Simulation summary

Crystal  Symmetry  Case  Method  Remark  Result  observed
2H-SiC  -  biaxially strained by +2% in the (0001) plane  PBEsol on HSE06 bands+SOC  doubtful  hole mobility at 300 K (mean over directions) 388.4 cm²/(V s); hole mobility at 300 K (in the strained plane, on average) 178.9 cm²/(V s); hole mobility at 300 K (normal to the strained plane) 807.4 cm²/(V s)  unstrained SiC (4H, P63mc): hole mobility = 115 cm²/(V s)
rhombohedral AlBNP  R3m, rhombohedral  applied [1-100]–[0001] shear of +4.5%  PBEsol on HSE06 bands+SOC  doubtful  hole mobility at 300 K (mean over directions) 169.0 cm²/(V s)  -
hexagonal BAs  P-6m2, hexagonal  -  PBEsol on HSE06 bands+SOC  -  hole mobility at 300 K (mean over directions) 527.1 cm²/(V s); hole mobility at 300 K (in the basal plane) 742.4 cm²/(V s); hole mobility at 300 K (along c) 96.44 cm²/(V s)  -
rhombohedral TiSiC$_{2}$  R3m, rhombohedral  under uniaxial strain of -1% in the [1-100] direction  PBEsol on HSE06 bands+SOC  -  hole mobility at 300 K (mean over directions) 50.02 cm²/(V s); hole mobility at 300 K (along the stress) 36.26 cm²/(V s); hole mobility at 300 K (across the stress, on average) 56.90 cm²/(V s)  -
tetragonal AlBAs$_{2}$  P-4m2, tetragonal  -  PBEsol on HSE06 bands+SOC  doubtful  hole mobility at 300 K (mean over directions) 829.5 cm²/(V s); hole mobility at 300 K (along c) 759.2 cm²/(V s); hole mobility at 300 K (normal to the strained plane) 759.2 cm²/(V s)  -
tetragonal ordered Sc$_{0.5}$Ga$_{0.5}$N  P-4m2, tetragonal  -  PBEsol on HSE06 bands+SOC  doubtful  hole mobility at 300 K (mean over directions) 52.40 cm²/(V s); hole mobility at 300 K (in the basal plane) 43.43 cm²/(V s); hole mobility at 300 K (along c) 70.36 cm²/(V s)  -
tetragonal PbTiO$_{3}$  P4mm, tetragonal  biaxially strained by -2% in the (001) plane  PBEsol on HSE06 bands+SOC  -  hole mobility at 300 K (mean over directions) 65.28 cm²/(V s); hole mobility at 300 K (in the strained plane, on average) 80.87 cm²/(V s); hole mobility at 300 K (normal to the strained plane) 34.10 cm²/(V s)  -
rhombohedral GeC  R-3m, rhombohedral  under uniaxial strain of +2.4% in the [0001] direction  PBEsol on HSE06 bands+SOC  doubtful  hole mobility at 300 K (mean over directions) 499.4 cm²/(V s); hole mobility at 300 K (along the stress) 87.77 cm²/(V s); hole mobility at 300 K (across the stress, on average) 705.2 cm²/(V s)  -
trigonal CaAlSiH  P3m1, trigonal  biaxially strained by -3% in the (0001) plane  PBEsol on HSE06 bands+SOC  -  hole mobility at 300 K (mean over directions) 291.3 cm²/(V s); hole mobility at 300 K (in the strained plane, on average) 327.1 cm²/(V s); hole mobility at 300 K (normal to the strained plane) 219.7 cm²/(V s)  -
cubic Mg$_{2}$Si  -  under uniaxial strain of +1.5% in the [001] direction  PBEsol on HSE06 bands+SOC  doubtful  hole mobility at 300 K (mean over directions) 184.7 cm²/(V s); hole mobility at 300 K (along the stress) 165.8 cm²/(V s); hole mobility at 300 K (across the stress, on average) 194.1 cm²/(V s)  unstrained Mg2Si (Fm-3m): hole mobility = 65 cm²/(V s) (300 K, Hall mobility)
tetragonal ordered AlAs$_{0.5}$Sb$_{0.5}$  P-4m2, tetragonal  biaxially strained by -0.75% in the (001) plane  PBEsol on HSE06 bands+SOC  doubtful  hole mobility at 300 K (mean over directions) 617.2 cm²/(V s); hole mobility at 300 K (in the strained plane, on average) 709.0 cm²/(V s); hole mobility at 300 K (normal to the strained plane) 433.7 cm²/(V s)  -
tetragonal ordered In$_{0.5}$Al$_{0.5}$P  P-4m2, tetragonal  under uniaxial strain of +1.6% in the [110] direction  PBEsol on HSE06 bands+SOC  -  hole mobility at 300 K (mean over directions) 256.6 cm²/(V s); hole mobility at 300 K (along the stress) 203.9 cm²/(V s); hole mobility at 300 K (across the stress, on average) 282.9 cm²/(V s)  -